Computed values

crystal; symmetry; system; functional; remark; cell volume per atom [Å^3/atom]; measured
half-Heusler TiCoAs; F-43m; at 2.5 GPa; r2SCAN+rVV10; -; 14; -
Bi2 Se1; P-3m1, No. 164; -; PBEsol; -; 30; -
La1 O3 Y1; P-3m1, No. 164; ε_biax = +0.5% in the (10-10) plane; MACE-MPA-0 (machine-learned potential); -; 15; -
La1 Nb1 O4; P-4m2, No. 115; at 12 gigapascals; PET-OMat-S (machine-learned potential); -; 12; La1 Nb1 O4 (C2/c) at ambient pressure: volume 13.85 Å³/atom (diffraction)
Cu2MnSn; Cmcm; -1.5% biaxial strain in the (100) plane; r²SCAN; -; 15; unstrained Cu2MnSn (Fm-3m): volume 14.72 Å³/atom (diffraction)
Au1 C4 Co1 Rb4; P-3m1, No. 164; -; optB88-vdW; -; 25; -
Ba2 Cr1 Mg1 O6; P4/mmm, No. 123; -; PBEsol; -; 13; -
Cu1 Ga1 O8 W2; C2/c, No. 15; ε_biax = -1% in the (100) plane; r²SCAN; -; 11; -
TiTa; R-3m; -; PET-MAD-S 1.6 (machine-learned potential); -; 18; -
NbWAl10; P312; -; MACE-MPA-0 (machine-learned potential); -; 15; -
Cd1 Li3; Fm-3m, No. 225; -; LDA; -; 16; -
Al3 As4 In4 P3; R3m, No. 160; ε_biax = +0.5% in the (0001) plane; PET-OMat-S (machine-learned potential); -; 26; -
Hf1 Li2 O6 W1; R3, No. 146; -1.5% uniaxial deformation along [0001]; SevenNet-0 (machine-learned potential); -; 11; -
Al1 As4 In3; R3m, No. 160; ε_biax = +1.5% in the (0001) plane; PBEsol; -; 28; -
Mn1 Na3 O4 Pd1; Cmcm, No. 63; -; PBE+U; -; 15; -
Bi1 Ga1 O3; R3c, No. 161; -; LDA; -; 12; -
Al4PAs2Sb; Pm; -2.25% biaxial strain in the (010) plane; GFN1-xTB (tight binding); -; 22; -
C2 Hf1 Nb1; P4/mmm, No. 123; -; PBEsol; -; 12; -
Ruddlesden-Popper Sr2ZrO4; -; at 4 gigapascals; PET-OMat-S (machine-learned potential); -; 15; -
C1 N1 Ta2; P3m1, No. 156; ε_biax = -2% in the (0001) plane; PBE; -; 13; -
Ga1 Sb1; -; -; MS2; -; 28; -
spinel AlV2O4; Fd-3m, No. 227; Imma input geometry; MACE-MPA-0 (machine-learned potential); not the ground state; 11; volume 9.82 Å³/atom (diffraction)
Mn6 Ni1 O12 Y1; C2/m, No. 12; -; PBE+U; -; 10; -
Co1 Ni1 Pt2; Pmmm, No. 47; ε_biax = -3% in the (001) plane; EAM (force field); -; 12; -
C1 Cr1 N1 Ti1; R3m, No. 160; -; SevenNet-l3i5 (machine-learned potential); -; 9; -
SnSi2CGe2; Imm2; -; PBE; -; 20; -
Heusler LuCu2In; Fm-3m, No. 225; at 10 gigapascals; PET-MAD-S 1.6 (machine-learned potential); -; 16; LuCu2In (Fm-3m) at ambient pressure: volume 17.24 Å³/atom (diffraction)
CuPt-ordered InGaAs2; R3m; -; PBEsol; -; 25; -
Ba1 C1 Co2 N1; Fmmm, No. 69; ε_biax = -3% in the (001) plane; MACE-MPA-0 (machine-learned potential); -; 17; -
Cr1 Se4 V1; Imma, No. 74; -; PBE; -; 21; -
LiBiTi2O6; R3; +2% biaxial strain in the (0001) plane; r2SCAN+SOC; -; 12; -
Ga4PAs3; Amm2; +2.4% uniaxial strain along [100]; SevenNet-l3i5 (machine-learned potential); -; 23; -